DFT results

tetragonal K2CdGeTe4 (No. 82) was studied in GGA-PBEsol, where its formation energy from the elements equals -0.52 eV per atom. γ-gallium monoselenide (No. 160) (+1% uniaxial strain parallel to [1-100]) was studied in SevenNet-l3i5+D3(BJ) (machine-learned potential), where its V/N equals 24.7 Å3/atom. Experiment gives unstrained GaSe (P63/mmc) a volume of 24.13 Å³/atom (diffraction). orthorhombic Ta2PtPd (No. 65) ((001)-plane biaxial strain: +1.5%) was studied in GGA-PBEsol, where its theoretical electronic band gap equals 0.00 eV. Within r²SCAN, TaPtAl (F-43m) (-3.6% uniaxial strain along [110]) is found to have a theoretical lowest direct band-gap energy E_dir of 0.324 eV. Within HSE, Pb2Ge2STe3 (R3m) (+2.4% biaxial strain in the (0001) plane) is found to have a theoretical lowest direct band-gap energy E_dir of 1.173 eV, an elastic strain energy of 7.688 meV/atom and an average in-plane stress (tensile positive) of 1.718 GPa. Within optB86b-vdW, LiMgAuSe2 (Pccm) is found to have a V/N of 22.1 Å3/atom. tetragonal RbClF (No. 139) was studied in GGA-PBEsol (remark: without LO-TO splitting), where its highest-frequency Γ mode without LO–TO splitting equals 424 cm-1. Within PET-MAD-S 1.6 (machine-learned potential), KAuSe (Pnma) is found to have an arithmetic mean of the Voigt and Reuss shear moduli of 4.99 GPa, a Hill Young's modulus EH of 13.04 GPa, a max. Γ phonon freq. (computed cell) of 230.1 cm-1, a Poisson's ratio νH in the Hill approximation of 0.306, a vL (polycrystal) of 1.838 km s⁻¹ and a transverse wave speed cT in a polycrystalline solid of 0.973 km s⁻¹. monoclinic Cu2ZnSnSeTe3 (No. 8) ((001)-plane biaxial strain: +1%) was studied in r²SCAN, where its unit-cell edge length a equals 8.574 Å, its unit cell dimension b equals 8.615 Å, its unit-cell parameter c equals 7.318 Å, its crystallographic density Dx equals 5.849 g/cm^3, its mean nearest-neighbour (NN) spacing equals 2.520 Å and its minimum first-shell distance around Se equals 2.432 Å. orthorhombic GaAl2P2Sb (No. 44) (in the GaAl2P2As lattice) was studied in r²SCAN, where its mean nearest-neighbour (NN) spacing equals 2.365 Å and its Sb-site bond length averaged over the 4 nearest neighbours equals 2.531 Å. Within HSE, Zr2Mg (I4/mmm) is found to have a theoretical electronic band gap of 0.00 eV. Within HSE, CaMgTl2BrCl5 (P1) (remark: doubtful: it includes the strain energy of another functional's geometry) is found to have a formation energy referenced to the R-3 phases of CaMgTl2Cl6 and CaMgTl2Br6 of -1.393 meV/atom. tetragonal Ba2AuAl7 (No. 115) was studied in r²SCAN (remark: doubtful), where its 300 K lattice-scattering resistivity in the basal plane equals 46.74 uOhm cm. trigonal ordered In0.25Ga0.5Al0.25P (No. 156) was studied in GGA-PBEsol (remark: without LO-TO splitting), where its highest-frequency Γ mode without LO–TO splitting equals 441 cm-1. Within r2SCANh, orthorhombic In6PSb5 (No. 21) (at 1 GPa) is found to have a theoretical electronic band gap of 0.64 eV. trigonal In4B2As3Sb3 (No. 156) was studied in r²SCAN (remark: doubtful), where its DOS within ~0.4 eV of EF equals 0.152 states/eV per atom.